PET-MAD-S 1.6+D3(BJ) (machine-learned potential) predicts that LiAsBr4 [R-3m] has an elastic constant C44 of 20.16 GPa.

LDA predicts that MgCdZn2O4 [Pm] (-1% uniaxial strain along [001]) has an atomic volume of 12.4 Å³/atom.

In experiments on Mn2BaSb2 (I4/mmm), the ordered moment is 3.83 μB (for Mn, at 6 K, by neutron diffraction, on a single crystal). LDA predicts that Mn2BaSb2 [I4/mmm] has a maximum site-projected spin moment of 3.365 μB.

As measured, ScNbO4 (P2/c) has an optical gap of 4.8 eV (from a fit with excitons, not a Tauc plot, at room temperature, by diffuse reflectance, on a powder). PBE gives ScNbO4 (scandium niobate) [P-4m2] (cell parameters taken from YNbO4) a theoretical E_g (direct) of 1.992 eV.